DFT results

| crystal | space group | case | theory | remark | result | lab value |
|---|---|---|---|---|---|---|
| CuCoAl | Pmmm | - | DFT-PBEsol | - | volume 13.7 A^3/atom | - |
| HfMn | P-6m2 | - | DFT-PBE | - | magnetic moment 0.00 Bohr magnetons per atom | - |
| alpha-molybdenum disilicide | - | external pressure of 6 GPa | DFT-PBEsol | - | softest optical mode frequency at q = 0 (negative if unstable) 292.9 cm^-1 | - |
| LiVW₂O₉ | P3̄m1 | - | DFT-r2SCAN | - | magnetic moment 0.00 Bohr magnetons per atom | - |
| InVO4 | Cmcm | - | DFT-PBEsol | - | formation energy from the elements -2.12 eV/atom | - |
| NiAs-type nickel antimonide | - | P63/mmc before relaxation | TPSS | - | volume 17.1 A^3/atom | volume = 17.22 Å³/atom (diffraction) |
| Sc₃YB₂N₆ | Cm | - | DFT (LDA) | - | computed band-gap energy 2.02 eV | - |
| Ti₂RuIrO₈ | Cmm2 | under uniaxial strain of -3% in the [010] direction, other dimensions fixed | DFT-PBE | - | magnetic moment 0.04 Bohr magnetons per atom | - |
| ordered Mg₀.₂Zn₀.₈S₀.₈Se₀.₂ | R3m | uniaxial strain ε = +4.5% along [0001] | DFT-PBEsol | doubtful: the cell isn't fully relaxed | conduction-band effective mass 0.15 m₀ | - |
| silicon carbide (SiC) | Pmma | - | WC | - | computed band-gap energy 0.00 eV | SiC (hexagonal, P63mc): band gap = 3.26 eV |
| Ge₂C₃ | R3̄m | - | DFT (LDA) | - | average DOS within approximately ±0.2 eV of the Fermi level 0.165 states/eV per atom | - |
| AlB₄As₅ | R3m | - | PET-MAD-S 1.6 (machine-learned potential) | - | formation energy from the elements -0.06 eV/atom | - |
| silica (SiO₂) | Fd3̄m | +2% equibiaxial strain in (110) | GW (G0W0@PBE) | - | computed minimum direct band gap 8.270 eV | unstrained SiO2 (P42/mnm): optical gap = 8.75 eV (single crystal, 290 K, optical absorption threshold) |
| Mg2AgZn | Fm-3m | at 8 GPa | DFT (LDA) | - | computed band-gap energy 0.00 eV | - |
| TiMo₃N₄ | P3̄m1 | +2% equibiaxial strain in (0001) | SevenNet-l3i5 (machine-learned potential) | - | volume 10.5 A^3/atom | - |
| Ba3SrNb2O9 | P63/mmc | at 2 GPa | HSE06@PBE | - | computed minimum direct band gap 5.240 eV | - |